Calculated properties

Calculations on HfTiO4 (space group P2/c) with r2SCAN+U yield an E_form of -3.6 eV/atom. In the lab, HfTiO4 (orthorhombic alpha-PbO2 type, disordered, Pbcn) shows a formation enthalpy of -2034 kJ/mol (powder, 298 K, oxide-melt solution calorimetry with tabulated oxide enthalpies). With HSE06, we obtain for AgAl3As2Te2 (space group P-4m2) a HSE06 minimum same-k energy spacing from the lowest conduction band to the next near the conduction band minimum (up to 5 eV) of 0.09 eV. Calculations on the (100) surface of LaOS (space group Cmce) with r2SCAN yield an E_vac − E_VBM of 5.5 eV. Calculations on Li2GeO3 (space group C2/c) with HSE06 yield a computed energy band gap of 6.5 eV. Measurements on Li2GeO3 (phase not stated) find an optical gap of 6.0 eV (approximate value, photoluminescence). Calculations on Mg5Te4S (space group I-4m2) with r2SCAN+rVV10 yield a density of 3.57 g/cc, a decomposition energy ΔE_d (compound minus competing phases) of 38 meV per atom and a cohesive energy of 3.34 eV/atom. Calculations on ZrNi2Be3 (space group P6/mmm) with r2SCAN+rVV10 yield a density of 5.86 g/cc, a decomposition energy ΔE_d (compound minus competing phases) of -31 meV per atom, a cohesive energy of 5.02 eV/atom and a density of states at the Fermi energy of 0.55 per eV per atom. With r2SCAN, we obtain for the (01-18) KMn4Se8 surface (space group R-3m) (remark: perhaps lowered by a distortion) a surface formation energy of 0.2 J m-2. With Boltzmann equation in r2SCAN, with Te's mass set to 32.1, we obtain for Ga2TeS2 (space group I41md) (temperature: 300, mass of: Te, mass: 32.1) an off-diagonal share of the phonon thermal conductivity at 300 K from r2SCAN Boltzmann transport with one atomic species assigned a different mass of 2.00 %, a four-phonon contribution to the total scattering rate of heat-carrying phonons at 300 K with one element's mass modified (BTE, r2SCAN) of 9.0 %, a mean free path Λ_50 at which the normalized cumulative κ_lat reaches 0.5 (r²SCAN BTE, one element's mass modified, T = 300 K) of 86.5 nm, a BTE-calculated LTC along the a axis at 300 K using r2SCAN with one element assigned a different mass of 6.36 W/m·K, a b-direction κ_ph at 300 K from the Peierls–Boltzmann equation at the r²SCAN level, with one element assigned a different atomic mass of 6.36 W/m·K and a c-axis lattice thermal conductivity at 300 K from the Boltzmann transport equation in r2SCAN with the atomic mass of one element altered of 5.86 W/m·K. With r2SCAN, we obtain for K2Ca2Si2O7 (space group P63/mmc) a net spin moment of 0.0 μB/atom. With PBEsol, we obtain for MnCoGa (space group P-3m1) (remark: relaxed again into space group P3m1) an e-ph-limited resistivity at 300 K, minimised over current direction of 208.81 μΩ·cm, an absolute value of the average spin polarisation of the phonon-limited current of 0.00 % and a largest phonon-limited transport spin polarisation along any direction of 0.00 %. Calculations on rutile MgF2 (space group P42/mnm) with r2SCAN yield an E_form of -3.8 eV/atom. In the lab, it shows a formation enthalpy of -1124.2 kJ/mol, or -3.8839 eV/atom (298 K). Calculations on Mg5Se4S (space group Immm) with r2SCAN yield a κ_L along a at 300 K (BTE, r2SCAN) of 6.34 W/m·K, a BTE-calculated b-direction phonon thermal conductivity κ_ph at 300 K in r2SCAN of 5.60 W/m·K, a κ_L along c at 300 K (r2SCAN-BTE) of 5.13 W/m·K, a mean free path above which phonons carry half of the heat at 300 K (Boltzmann transport, r²SCAN) of 134.5 nm, an isotropic average of the lattice thermal conductivity tensor at 300 K without isotopic disorder (phonon Boltzmann equation, r2SCAN meta-GGA) of 5.77 W/m·K and a 4-phonon to total scattering rate ratio for heat-carrying modes (phonon BTE, r2SCAN, 300 K) of 11.5 %. Calculations on KCa2LaF8 (space group P4/mmm) (temperature: 300) with r2SCAN yield a lattice thermal conductivity along the most conductive direction at 300 K (BTE, r2SCAN) of 3.08 W/m·K, an isotropic average of the lattice thermal conductivity tensor at 300 K without isotopic disorder (phonon Boltzmann equation, r2SCAN meta-GGA) of 3.08 W/m·K, a 4-phonon to total scattering rate ratio for heat-carrying modes (phonon BTE, r2SCAN, 300 K) of 10.9 %, a mean free path above which phonons carry half of the heat at 300 K (Boltzmann transport, r²SCAN) of 13.7 nm, a κ_L along a at 300 K (BTE, r2SCAN) of 3.08 W/m·K and a BTE-calculated b-direction phonon thermal conductivity κ_ph at 300 K in r2SCAN of 3.08 W/m·K. With phonons alone in r2SCAN, at 300 K, we obtain for Mg5Ag (space group Amm2) a r2SCAN electron mean free path at 300 K, including any spin-orbit correction of 27.0 nm and a phonon contribution to the electrical resistivity at 300 K at the r2SCAN level, with any spin-orbit coupling (SOC) correction included of 5.35 μΩ·cm. Calculations on Ga2Al4O9 (space group C2/m) with r2SCAN with independent particles and HSE06's gap, at long wavelengths yield an independent-particle birefringence Δn in the long-wavelength limit of 0.015 and a zero-frequency IPA refractive index n(0) of 1.74. With HSE06, we obtain for YSb3Te6 (space group R3m) a computed minimum direct energy gap of 0.69 eV. Calculations on the (001) tetragonal Ba2YTaO6 surface with r2SCAN yield a surface formation energy of 1.1 J m-2. Calculations on YZrFe4 (space group F-43m) with r2SCAN, Reuss's bound at 300 K yield a Reuss bulk modulus K_R at 300 K (r2SCAN) of 114.6 GPa. With rev-vdW-DF2, we obtain for Ti3SiC2 (space group P63/mmc) a net spin moment of 0.0 μB/atom. Calculations on orthorhombic GeS with r2SCAN's bands fitted to HSE06's (with spin-orbit coupling) yield a bandgap of the input band structure (HSE06 with SOC) of 1.78 eV. With r2SCAN+rVV10, from the Fermi surface, we obtain for Mg4Hg3Ga (space group P4/mmm) a ⟨ω_p⟩ of 9.17 eV. Calculations on Mg2Ti3O8 (space group P63mc) with DD-RSH-CAM yield a computed DD-RSH-CAM direct–fundamental gap difference E_g,dir − E_g of 0.15 eV. With HSE06, with r2SCAN's spin-orbit correction, we obtain for BaSi4O9 (space group P321) (wavelength: 193, thickness: 2000, diameter: 50, bias: 3, gap: HSE06, bands: semilocal, hole mobility: 1.3) (remark: with an input set by hand) a computed band gap energy E_g of the photodiode material of 6.48 eV. Calculations on the (001) YBiTe surface (space group Pnma) with r2SCAN+rVV10 yield an E_vac − E_VBM of 4.4 eV.